First-principles data

the (11-20) ordered AlAs0.2Sb0.8 surface in R3m, no. 160 (6.4 Å film) was studied in PET-OMat-S (machine-learned potential), where its surface formation energy equals 0.56 J/m2.
A neutral Ni vacancy (site 2 of 2) in CoNi3Si8 in Cmmm (24-atom cell, from the pure elements) was studied in PET-OMat-S (machine-learned potential), where its defect formation enthalpy ΔH_f equals 2.60 eV.
Within PET-OMat-S (machine-learned potential), TaMoN2 in P63/mmc is found to have a lowest q = 0 optical phonon frequency ν_opt (minus sign if imaginary) of 108.9 cm-1.
Experiment gives GeO2 (P42/mnm) a volume of 9.26 Å³/atom (diffraction). Within r²SCAN, alpha-cristobalite GeO2 in P41212 is found to have a volume per atom of 14.7 Å³/atom.
Within GGA-PBE, a neutral Si vacancy (VSi) (6-fold site) in ordered Ge1.5Si1.5N4 in R-3m, no. 166 (28-atom cell) is found to have a mean radial shift ⟨Δr⟩ of the defect's first neighbours (negative if inward) of 0.136 Å and a maximum host-atom displacement Δr_max of 0.136 Å.
A neutral S vacancy (site 4 of 4) in NbMo3S8 in Pmm2 (24-atom cell) was studied in PBE+D3(BJ), where its density of states within about 0.4 eV of the Fermi energy equals 0.333 states/eV per atom.
Experimentally, Co (P63/mmc) has a volume of 11.07 Å³/atom (diffraction). Within GGA-PBEsol, hcp cobalt is found to have a volume per atom of 10.3 Å³/atom.
Within GGA-PBE, CoAuZn2 in P4/mmm, no. 123 is found to have a volume per atom of 14.0 Å³/atom.
Within PET-OMat-S+D3(BJ) (machine-learned potential), a neutral Sb vacancy (VSb) in Y3Au3Sb4 in I-43d, no. 220 (40-atom cell, from the pure elements) is found to have a defect formation enthalpy ΔH_f of 2.51 eV.
Within GGA-PBE, the (110) Li3In surface in Fm-3m, no. 225 (9.4 Å film) (remark: doubtful) is found to have a density of states within about 0.2 eV of the Fermi energy of 0.446 states/eV per atom.
The (111) face of potassium hexachloromolybdate(IV) in Fm-3m, no. 225 (5.6 Å film) was studied in revPBE, where its workfunction equals 5.01 eV.
ordered ZnS0.8Se0.2 in R3m, no. 160 was studied in GGA-PBEsol, where its lowest q = 0 optical phonon frequency ν_opt (minus sign if imaginary) equals 42.33 cm-1.
Experiment gives CdO (Fm-3m) a mean surface energy of 0.5 J/m² (rough surface enthalpy from heat of dissolution of powder, heat of solution calorimetry). Within SevenNet-l3i5 (machine-learned potential), the (001) cadmium(II) oxide surface in Fm-3m, no. 225 (16.7 Å film) is found to have a surface formation energy of 0.52 J/m2.
Within GGA-PBEsol, the (11-20) Zr2IrAuSn2 surface in R3m, no. 160 (9.0 Å film) is found to have a surface formation energy of 1.85 J/m2.
A neutral O vacancy (VO) (next to 6 Mg) in Mg2ZnO3 in P-3m1, no. 164 (24-atom cell, from the pure elements) was studied in SevenNet-0 (machine-learned potential), where its defect formation enthalpy ΔH_f equals 7.52 eV.
GaAl5 in C2/m, no. 12 was studied in GGA-PBEsol, where its a-axis lattice constant equals 12.41 Å, its b lattice parameter equals 2.911 Å, its length of lattice vector c equals 5.613 Å, its mass density equals 3.445 g/cc, its mean nearest-neighbour (NN) spacing equals 2.797 Å and its cell angle beta (conventional cell) equals 103.4 degrees.
Within HSE, the (100) ordered Ga0.2Al0.8As surface in I-4, no. 82 (9.0 Å film) is found to have a calculated E_gap of 1.07 eV.
MgCdZnTe3 in P3m1 was studied in r²SCAN, where its calculated widest gap in the density of states around E_F equals 1.546 eV and its calculated energy of the lowest unoccupied state relative to the highest occupied state equals 1.546 eV.
Within GGA-PBEsol, the (101) SrCo2Ge2 surface in I4/mmm, no. 139 (7.5 Å film) is found to have a workfunction of 3.95 eV.
Within LDA, a neutral In vacancy (VIn) in InGaAl2N4 in P-42m, no. 111 (32-atom cell) is found to have a cell spin magnetic moment of 3 μB and a maximum local spin moment of 0.685 μB.
Within revPBE+D3(BJ), Ge at the Ga position (GeGa) (next to 1 In and 3 Te) in InGaSeTe in P3m1, no. 156 (1 in 8) (remark: doubtful: it includes the strain energy of another functional's geometry) is found to have an energy of substitution of 1.06 eV.
Within PBE+D3(BJ), the (110) surface of CuPN2 in I-42d (9.3 Å film) is found to have an E_vac − E_VBM of 5.52 eV.
The (001) surface of RuCo4 in C2/m (5.3 Å film) was studied in GGA-PBEsol (remark: doubtful), where its magnetic moment equals 1.23 μB/atom.
A (111) film of NbZn3 (about 9 Å thick, with Cd for the outermost Zn) was studied in GGA-PBE, where its mean nearest-neighbour (NN) spacing equals 2.681 Å, its z_max − z_min of the atomic positions equals 8.168 Å and its shortest interatomic distance between a substituted site and the remainder of the film equals 2.984 Å.